Simulation summary

Compound & Symmetry & Method & Theoretical VBM–CBM gap [eV] & experiment \\
\hline
Cs2AgAu & Fm-3m & HSE06 & 0.25 & - \\
NbTiS & P4/nmm & r2SCAN & 0.00 & - \\
zinc monoxide & P6$_{3}$/mmc & HSE06 & 2.50 & ZnO (hexagonal, P63mc): band gap 3.3 eV \\
Fe$_{3}$Ni$_{2}$Li$_{3}$O$_{8}$ & P4$_{3}$32 & r²SCAN+U & 2.01 & - \\
Li3Y3SnF16 & P-4 & r2SCAN & 6.31 & - \\
Ba2ZrO3 & Immm & r2SCAN & 0.00 & - \\
Ag$_{4}$K$_{2}$S$_{3}$ & C2/m & HSE06 & 0.87 & - \\
wurtzite-derived manganese germanium nitride & - & HSE06 & 2.81 & band gap 2.5 eV (powder, diffuse reflectance) \\
Sc$_{2}$PtS$_{4}$ & Cmmm & r²SCAN+rVV10 & 0.00 & - \\
cubic Laves phase Fe$_{2}$Am & - & r2SCAN & 0.00 & - \\
Mg$_{3}$(BO$_{3}$)(CO$_{3}$)(OH) & P$\bar{1}$ & HSE06 & 7.14 & - \\
lutetium cobalt oxide & P6$_{3}$cm & r²SCAN+U & 0.00 & - \\